* GeC (germanium carbide) (space group Pm, #6), +2% uniaxial strain along [100]: optB88-vdW average DOS within approximately ±0.4 eV of the Fermi level 0.232 states/eV per atom
* Ru2Ir2Cu3Al7 (space group P4mm, #99), +2.4% biaxial strain in the (100) plane, other dimensions held: GGA-PBE ⟨d_NN⟩ 2.610 angstrom, shortest bond length from Ir to its first coordination sphere 2.592 angstrom, longest Ir–neighbour distance in the first coordination sphere 3.092 angstrom
* CuGaO2 (space group P3m1): r2SCAN+D3(BJ) net magnetization 0.05 μ_B/atom
* CuPt-ordered In2AsSb: MS2 (remark: doubtful) average DOS within approximately ±0.2 eV of the Fermi level 0.022 states/eV per atom
* L12 Ni3Fe (space group Pm-3m, #221): GGA-PBE average DOS within approximately ±0.2 eV of the Fermi level 0.698 states/eV per atom, near-E_F spin polarization -59.05 %, highest spin magnetic moment among all atomic sites 2.817 μ_B [observed: ordered moment 3 μB (for Fe, ordered alloy, approximate value, neutron scattering)]
* Zn8S5Se3 (space group P3m1), +3% biaxial strain in the (0001) plane, other dimensions held: Stillinger-Weber (force field) strain energy per atom 21.14 meV/atom, half-trace of the in-plane stress tensor (compression negative) 5.148 GPa
* Mn2S3O8 (space group C2/c): PBE+U formation enthalpy -1.77 eV atom⁻¹
* HfWTi2O8 (space group P-4m2), +2% biaxial strain in the (110) plane: GGA-PBE (110) out-of-plane strain -2.042 %
* alpha-BaSnP2O8, -1.5% uniaxial strain along [010]: GGA-PBE (remark: doubtful) direction-averaged hole mass m_h (harmonic mean) 2.293 m_0
* KTiPBr2 (space group P-6m2, #187): PET-MAD-S 1.6 (machine-learned potential) formation enthalpy -1.29 eV atom⁻¹
* YNbO4 (yttrium niobate) (space group P2/c, #13), -0.75% biaxial strain in the (010) plane: HSE06@PBE calculated band gap 5.37 eV [observed: unstrained YNbO4 (C2/c): band gap 4.4 eV (transmittance)]
* InGaAl2O6 (space group R3), +1% uniaxial strain along [0001]: GGA-PBEsol strain energy per atom 0.807 meV/atom, uniaxial stress (+ tensile, − compressive) 2.853 GPa
* LaPbAlNbO6 (space group F-43m), -4.5% biaxial strain in the (001) plane: GGA-PBE average DOS within approximately ±0.2 eV of the Fermi level 0.456 states/eV per atom, strain energy per atom 49.34 meV/atom, half-trace of the in-plane stress tensor (compression negative) -16.02 GPa
* InGa3O6 (space group Cm, #8), -3% uniaxial strain along [100]: vdW-DF2 strain energy per atom 3.998 meV/atom, uniaxial stress (+ tensile, − compressive) -3.309 GPa
* Y8NiIn3 (space group P63mc, #186): GGA-PBE formation enthalpy -0.40 eV atom⁻¹
* KYTi2O6 (space group Amm2): RPBE direction-averaged hole mass m_h (harmonic mean) 1.429 m_0
* CoCu (space group Pmm2, #25): LAK (remark: doubtful: it includes the strain energy of another functional's geometry) formation enthalpy 0.19 eV atom⁻¹
* YSc4InN6 (space group Cm, #8): PET-OMAD-S (machine-learned potential) G_VRH 127.3 GPa, polycrystalline Young's modulus (Hill) 311.4 GPa, Poisson's ratio (Voigt–Reuss–Hill average) 0.223, longitudinal sound velocity v_l (polycrystalline) 8.104 km/s, isotropic aggregate V_S 4.841 km/s, elastic Debye temperature θ_D 698.5 K
* Li2GeS3 (lithium metathiogermanate) (space group Cc, #9): PBE+D3(BJ) calculated direct gap E_g,dir 2.392 eV
* MoSTe (space group R3m, #160): SCAN calculated direct gap E_g,dir 1.523 eV
* PtCoSi2 (space group Pmc21, #26), +1.2% uniaxial strain along [100]: GGA-PBE longest Co–neighbour distance in the first coordination sphere 2.881 angstrom, average transverse strain -0.387 %
* InGaN2 (space group P3m1, #156): PET-OMAD-S (machine-learned potential) frequency of the lowest Γ-point optical mode (negative values denote imaginary frequencies) 100.3 cm-1
* SrTiO3 (strontium titanate) (space group P4mm, #99): SCAN mean atomic volume 12.0 Å³/atom [observed: SrTiO3 (Pm-3m): volume 11.91 Å³/atom (diffraction)]
* Cd2SeTe (space group Cm, #8): GGA-PBEsol lattice parameter a 16.45 angstrom, lattice constant b 4.461 angstrom, c lattice constant 7.678 angstrom, density ρ 5.750 g/cm3, ⟨d_NN⟩ 2.688 angstrom, angle β between the conventional lattice vectors a and c 117.8 °
* In3Al2As5 (space group Cm, #8), +3% biaxial strain in the (100) plane: GGA-PBE (remark: doubtful: the gap is so narrow that the bands may be crossed or inverted) calculated band gap 0.07 eV
* Hf5ZrN6 (space group P-62m, #189), +2.25% uniaxial strain along [0001]: r2SCAN+SOC calculated band gap 0.00 eV
* B2 MgY, started as CsCl type: GGA-PBEsol Poisson's ratio (Voigt–Reuss–Hill average) 0.292
* Mo2Nb2S7Se (space group P3m1, #156): GGA-PBE (remark: doubtful: it includes the strain energy of another functional's geometry) formation enthalpy -0.92 eV atom⁻¹
* WTiO4 (space group Pmn21, #31), +2% biaxial strain in the (001) plane, other dimensions held: r2SCAN meta-GGA average DOS within approximately ±0.4 eV of the Fermi level 0.428 states/eV per atom, strain energy per atom 13.37 meV/atom, half-trace of the in-plane stress tensor (compression negative) 9.909 GPa
* CdAuSb (space group P4/nmm, #129), at 4 GPa: DFT-LDA density of states at the Fermi level 0.245 states/eV per atom
* Zr3Ta3Sn4 (space group Amm2): PET-OMat-S (machine-learned potential) G_VRH 44.86 GPa, polycrystalline Young's modulus (Hill) 120.4 GPa
* Al6P3As2Sb (space group C2, #5), +3.6% shear strain between [010] and [001]: GGA-PBE direction-averaged hole mass m_h (harmonic mean) 0.277 m_0